Computed values

Task: estimate the PBE+D3 result for Na2W2O7 (Cmce) (remark: D3 may have made this false).
Answer: high-frequency dielectric constant 3.22

Q: What does revPBE+D3 give for rhombohedral Tl₂O (thallous oxide) (R3̄m)?
A: The lattice constant a is 3.580 Å and the lattice parameter c is 37.694 Å.
As measured, it has a = 3.516, c = 37.84 Å (diffraction).

Q: What does BLYP give for InTe (Fm-3m)?
A: The TO phonon frequency at Γ is 51.6 cm^-1.

Task: estimate the BEEF-vdW, with its ensemble's spread result for hexagonal Gd₅Si₃ (P6₃/mcm).
Answer: ΔH_f -0.65 eV per atom